Simulation summary

orthorhombic Zr₃Ir₂NiZnAl₂ [Amm2, #38] by PBEsol → volume 16.4 Å³/atom
NiAs-type TiS by r2SCAN → volume 14.8 Å³/atom [experiment: volume = 15.18 Å³/atom (diffraction)]
NbNi5 [F-43m], at 2 GPa by OFR2 → volume 11.4 Å³/atom
tetragonal FePdPt₂ [P4/mmm, #123], -1.5% [110] uniaxial strain by N12 → volume 14.2 Å³/atom
monoclinic InGaAlVAs₄ [Pm, #6] by r2SCAN+D3(BJ) → volume 24.0 Å³/atom
tetragonal PdSi [P4/nmm, #129] by PBEsol → volume 14.0 Å³/atom [experiment: PdSi (Pnma): volume = 14.51 Å³/atom (diffraction)]
orthorhombic La₂RuC [Immm, #71] by MACE-MPA-0 (machine-learned potential) → volume 26.4 Å³/atom
RuB2 [Pmmn], +0.5% biaxial strain in the (100) plane by PBEsol → volume 8.9 Å³/atom [experiment: unstrained RuB2 (Pmmn): volume = 8.97 Å³/atom (diffraction)]
cubic Cd₃HgS₄ [P4̄3m, #215] by PBEsol → volume 24.9 Å³/atom
MgLa [P4/nmm] by mBEEF → volume 29.8 Å³/atom [experiment: MgLa (Pm-3m): volume = 31.29 Å³/atom (diffraction)]
orthorhombic Sn₃PbSi₂ [Imm2, #44] by BEEF-vdW → volume 32.4 Å³/atom
CaLaNi2Si4 [Amm2] by r2SCAN+rVV10 → volume 17.2 Å³/atom